Calculated properties

DFT (LDA) predicts that tetragonal copper(II) metaarsenite [No. 135] has a volume of 14 Å³/atom. Measurements on it find a volume of 14.69 Å³/atom (diffraction).
rVV10 gives kyawthuite (bismuth antimonate) [No. 15] an a-axis lattice constant of 12.177 angstrom, a lattice constant b of 5.028 angstrom, a unit cell dimension c of 5.579 angstrom and a ∠(a, c) of 106.24 °. Experiment gives it b = 4.878 Å (single crystal, single-crystal XRD, on the paper's own axes).
r2SCAN0 gives Na2CdGe2S6 [Cc] a volume of 24 Å³/atom. As measured, it has a volume of 23.99 Å³/atom (296 K, diffraction).
HSEsol predicts that delafossite copper indium oxide [No. 166] has a highest Γ-point phonon frequency including LO-TO splitting of 744 1/cm.
RPA predicts that YFe3 [R-3m] (on the r2SCAN structure) has a binding energy per atom relative to free atoms of 4.32 eV/atom.
rVV10 gives c-boron arsenide a Γ-point TO mode frequency of 669 1/cm. Measurements on it find a zone-centre TO phonon of 704 cm⁻¹ (zincblende, 11B-dominated mode in natural-isotope BAs, no LO-TO splitting observed, Raman spectroscopy).
MS2 gives monoclinic tungsten trioxide [No. 14] a formation energy from the elements of -2.1 eV/atom. When it is measured, the formation enthalpy is -842.9 kJ/mol.
revTPSS gives cubic Sc2O3 [Ia-3] a C33 of 272 GPa, a C44 of 87.5 GPa and a C66 of 87.5 GPa.
optB86b-vdW gives skutterudite cobalt triphosphide a shear modulus (isotropic average) of 120 GPa, an effective isotropic Young modulus Y of 285 GPa, an isotropic Poisson's ratio of 0.190, a C11 of 326 GPa, a C12 of 67.2 GPa and a C13 of 67.2 GPa.
DFT-PBEsol predicts that hexagonal yttrium manganite [No. 185] has a formation energy from the elements of -2.7 eV/atom.
rev-vdW-DF2 predicts that wurtzite zinc sulfide [No. 186] has a shear modulus (isotropic average) of 32.4 GPa, an effective isotropic Young modulus Y of 84.5 GPa, an isotropic Poisson's ratio of 0.305, a C11 of 118 GPa, a C12 of 55.3 GPa and a C13 of 40.6 GPa. Experimentally, it has a shear modulus of 33.3 GPa (single crystal), a Young's modulus of 87.3 GPa (single crystal), a Poisson's ratio of 0.31 (single crystal), a C11 of 124 GPa (single crystal, ultrasonic), a C12 of 60 GPa (wurtzite (2H), single crystal, 298 K) and a C13 of 46 GPa (single crystal, ultrasonic).
HSE06, corrected for spin-orbit coupling predicts that tetragonal LaAgSb₂ [No. 129] has a formation energy from the elements of -0.9 eV/atom.
r2SCAN0 gives LuN [Fm-3m] (on the r2SCAN structure) a theoretical energy gap of 1.8 eV. In the lab, LuN (Fm-3m) shows a band gap of 1.55 eV (rock-salt).
HSEsol gives EuPd2Si2 [I4/mmm] a volume of 18 Å³/atom.
DFT (LDA) gives monoclinic sodium triborate [No. 14] a formation energy from the elements of -2.7 eV/atom. Measurements on it find a formation enthalpy of -2299.1 kJ/mol (monoclinic, 298 K).
DFT-r2SCAN predicts that minium (red lead) has a formation energy from the elements of -1.1 eV/atom. Experiment gives it a formation enthalpy of -734.7 kJ/mol (tetragonal, 298 K).
vdW-DF-cx gives alpha-bismuth ferrite a volume of 12 Å³/atom. In experiments on it, the volume is 12.47 Å³/atom (295 K, diffraction).
DFT-HSE06 predicts that Li2GeO3 [Cmc21] (remark: the highest polar mode's) has a Γ-point TO mode frequency of 820 1/cm.
optB86b-vdW predicts that eta′-Cu₆Sn₅ has a formation energy from the elements of 0.0 eV/atom. In experiments on Cu6Sn5 (C2/c), the formation enthalpy is -77.4 kJ/mol (η', 298 K).
DFT-PBEsol gives orthorhombic perovskite sodium manganese trifluoride a shear modulus (isotropic average) of 26.1 GPa, an effective isotropic Young modulus Y of 69.1 GPa, an isotropic Poisson's ratio of 0.321, a C11 of 115 GPa, a C12 of 44.4 GPa and a C13 of 53.3 GPa.
HSEsol gives orthorhombic thallium lead iodide [No. 63] a formation energy from the elements of -0.7 eV/atom.
vdW-DF-cx gives Heusler Co₂MnSi a spin moment per Co atom of 1.07 μB and a spin moment per Mn atom of 2.87 μB. As measured, it has an ordered moment of 0.75 μB (Heusler, for Co) and an ordered moment of 3.6 μB (L21, for Mn).
BLYP predicts that alpha-bismuth triborate [No. 5] (remark: it relaxed far from the starting structure) has an incompressibility of 48 GPa. In the lab, BiB3O6 (C2) shows a bulk modulus of 38 GPa (high-pressure powder XRD).
DFT-HSE06 gives cubic HfRh [No. 221] an a-axis lattice constant of 3.256 angstrom. Experimentally, it has a = 3.227 Å (CsCl type, X-ray diffraction).